Calculated properties

Calculations on tetragonal PbTiO3 (P4mm) with HSE06 hybrid DFT yield a theoretical min. direct gap of 3.936 eV.

Calculations on a freestanding sheet of Mo4Se7S (strained +1% along both in-plane axes) with HSE06@PBE yield a theoretical band gap of 1.96 eV.

Measurements on unstrained LuNi5 (P6/mmm) find a = 4.834, c = 3.969 Å (diffraction). Calculations on LuNi5 (P6/mmm) ((11-20) biaxial strain, ε = +1.2%) with GGA-PBEsol yield a cell parameter a of 4.792 angstrom, a unit-cell edge length c of 3.944 angstrom, a ρ_calc of 10.02 g/cm³, an average nearest-neighbor distance ⟨dNN⟩ of 2.442 angstrom, a shortest Ni–X distance (X in the first shell) of 2.358 angstrom and a d_max from Ni to its first coordination shell of 2.417 angstrom.

Calculations on LuCdAlC2 (P-4m2) with GGA-PBE yield an atomic volume of 16.3 Å^3/atom.

Calculations on MoSSe (P-6m2) with PBE+D3(BJ) yield a CBM effective mass of 0.65 m_e.

Calculations on VNb2TaO8 (Pm) (+6.75% shear strain between [010] and [100]) with GGA-PBEsol yield a DOS within ~0.4 eV of EF of 0.479 states/eV per atom, a spin polarization near EF of 33.20 %, a maximum atom-resolved spin moment of 1.768 μ_B, an E_strain of 14.88 meV atom⁻¹ and a shear stress τ of 6.184 GPa.

With GGA-PBEsol, we obtain for CsCl-type LaZn (Pm-3m) a DOS within ~0.2 eV of EF of 1.008 states/eV per atom and a Fermi velocity averaged over the Fermi surface of 4.278 10⁵ m/s.

Calculations on Ga6PN5 (P31m) ((0001) biaxial strain, ε = +0.5%) with MACE-MPA-0 (machine-learned potential) yield an atomic volume of 13.1 Å^3/atom.

Calculations on HfSiC2 (P63mc) with HSE06 hybrid DFT yield a theoretical min. direct gap of 1.817 eV.

With PET-MAD-S 1.6+D3(BJ) (machine-learned potential), we obtain for ScInN2 (I41/amd) a softest optical mode frequency at q = 0 (negative if unstable) of 152.1 cm-1.

Calculations on ZrTa2C3 (P-3m1) ((0001) biaxial strain, ε = +3.6%) with AM05 yield a DOS within ~0.4 eV of EF of 0.288 states/eV per atom.

Calculations on TiSnSe4 (Imma) with PBE+rVV10L yield a theoretical band gap of 0.00 eV.

Calculations on Ga4Sb3P (P-43m) with GGA-PBEsol yield an atomic volume of 26.2 Å^3/atom.

Calculations on GdIr3Ga7 (R-3c) with PBE+U yield a cell parameter a of 7.947 angstrom and a unit-cell edge length c of 21.09 angstrom.

With GGA-PBEsol, we obtain for TaCoAl (Cmmm) an atomic volume of 13.9 Å^3/atom.

Calculations on TiCo2Ta (P4/mmm) (+3.6% shear strain between [001] and [110]) with GGA-PBEsol yield a net magnetization of 0.00 μ_B/atom.

With GGA-PBE, we obtain for Ru2CoNiPt4 (R-3m) (fixed Ru2CoNiAl4 cell) a theoretical band gap of 0.00 eV.

With DFT-LDA, we obtain for MgSnN2 (P3m1) (remark: doubtful; without LO-TO splitting) a top zone-centre optical mode of 674 cm-1.

Calculations on ZrBeSi (P63/mmc) ((10-10) biaxial strain, ε = -0.75%) with GGA-PBEsol yield an atomic volume of 14.1 Å^3/atom.

Calculations on Tl2CdTiTe4 (I-42m) with WC yield a hole effective mass (harmonic mean over directions) of 0.616 m_e.

Calculations on Sc2GaAlO6 (Cm) with GGA-PBE yield an atomic volume of 11.4 Å^3/atom.

When Be (P63/mmc) is measured, the band gap is 0 eV (a metal, no gap). With GGA-PBEsol, we obtain for β-Be a theoretical band gap of 0.00 eV.

Experimentally, ZnS (P63mc) has a band gap of 3.83 eV (8H). With TPSS, we obtain for 8H-ZnS (P63mc starting geometry (form 1)) a theoretical min. direct gap of 2.428 eV.

Calculations on ZrTiSi4 (F222) (+4.5% shear strain between [100] and [010]) with PET-MAD-S 1.6 (machine-learned potential) yield an E_strain of 6.615 meV atom⁻¹ and a shear stress τ of 3.166 GPa.

Calculations on LiPd2Tl (I4/mmm) with r2SCAN meta-GGA yield a DOS within ~0.2 eV of EF of 0.243 states/eV per atom and a Fermi velocity averaged over the Fermi surface of 10.11 10⁵ m/s.

With GGA-PBE, we obtain for Al2PAs (P3m1) a cell parameter a of 3.963 angstrom, a unit-cell edge length c of 6.513 angstrom, a ρ_calc of 2.996 g/cm³, an average nearest-neighbor distance ⟨dNN⟩ of 2.412 angstrom, a shortest As–X distance (X in the first shell) of 2.451 angstrom and a d_max from As to its first coordination shell of 2.485 angstrom.

When Ge (diamond, Fd-3m) is measured, the bulk modulus is 75 GPa (300 K). With MACE-MPA-0 (machine-learned potential), we obtain for R8 Ge a B0 of 66 GPa.

With rev-vdW-DF2, we obtain for BN (Fmm2) ((010) biaxial strain, ε = +4.5%) an E_strain of 108.2 meV atom⁻¹ and a mean biaxial stress (tension positive) of 38.67 GPa.

Calculations on Sc4InN5 (C2/m) with GGA-PBE yield a cell parameter a of 10.65 angstrom, a lattice parameter b of 3.226 angstrom, a unit-cell edge length c of 7.874 angstrom, a ρ_calc of 5.135 g/cm³, an average nearest-neighbor distance ⟨dNN⟩ of 2.229 angstrom and a cell angle beta (conventional cell) of 119.3 degrees.

With PET-OMAD-S (machine-learned potential), we obtain for KNaMg2As2 (P4mm) ((100) biaxial strain, ε = +1.5%) an atomic volume of 25.4 Å^3/atom.

Calculations on MgZn2O3 (P3m1) (ordered, space group P3m1, 17% unlike pairs) with MACE-MPA-0 (machine-learned potential) yield an energy relative to the P3m1 ordering with 33% unlike pairs of 1.920 meV atom⁻¹.

With PBE+D3(BJ), we obtain for InSbTe3 (R3m) an atomic volume of 30.8 Å^3/atom.